Simulation summary

When trigonal Sc2InN3 in P-3m1, no. 164 (at 1.5 GPa) is calculated with DFT-PBEsol, the mh* (harmonic average over directions) is 0.406 m_e.

We ran mBJ on orthorhombic Si2GeO6 in C222, no. 21 and found that its calculated Eg is 7.48 eV.

We ran DFT-PBEsol on trigonal Cd2ZnSeTe2 in P3m1, no. 156 (+1.5% biaxial strain in the (0001) plane) and found that its calculated smallest direct gap is 0.395 eV.

We ran DFT-PBE on cubic MgYAuPb in F-43m, no. 216 (-1% biaxial strain in the (001) plane) (remark: without LO-TO splitting) and found that its highest phonon wavenumber at q = 0 (without LO–TO splitting) is 170 1/cm.

When hexagonal SbB7N8 in P-6m2, no. 187 is calculated with DFT (LDA), the calculated Eg is 0.00 eV.

We ran DFT-PBE on orthorhombic CoRhNi2Cu2 in Pmm2, no. 25 and found that its N(E) within ~0.2 eV of EF is 1.236 states/eV per atom, its spin polarisation in the vicinity of the Fermi level is -57.82 % and its maximum site-projected spin moment is 1.747 Bohr magnetons.

When tetragonal CaPd2Ge2 in I4/mmm, no. 139 (-1.5% biaxial strain in the (001) plane) is calculated with DFT-PBE (remark: doubtful), the ΔE vs. the undeformed cell is 1.943 meV/atom.

We ran GW (G0W0@PBEsol) on trigonal ZrSSe in P3m1, no. 156 and found that its calculated smallest direct gap is 2.065 eV.

When tetragonal MgLuIn3Tl3 in P-4m2, no. 115 is calculated with PET-OMat-S (machine-learned potential), the Voigt–Reuss–Hill shear modulus is 10.87 GPa, the VRH Young's modulus is 29.85 GPa, the elastic tensor component C11 is 58.34 GPa, the elastic tensor component C12 is 33.13 GPa, the elastic tensor component C13 is 29.56 GPa and the elastic tensor component C33 is 53.66 GPa.

We ran DFT-PBEsol on theta-Ni2Si in P63/mmc and found that its N(E) within ~0.2 eV of EF is 0.556 states/eV per atom.

We ran vdW-DF-cx on tetragonal ordered Hf0.25Ti0.75O2 in P-4m2, no. 115 and found that its volume per atom is 10.1 A^3/atom.

When orthorhombic Mg2Cu in Fddd, no. 70 (-1% uniaxial strain along [010]) is calculated with DFT-r2SCAN, the lattice parameter a is 5.227 Å, the lattice constant b is 8.859 Å, the length of lattice vector c is 18.22 Å, the density ρ is 3.531 g/cm3, the mean nearest-neighbour (NN) spacing is 2.650 Å and the minimum first-shell distance around Mg is 2.673 Å. When Mg2Cu (Fddd) is measured, a = 5.284, b = 9.07, c = 18.25 Å (diffraction, on the paper's own axes).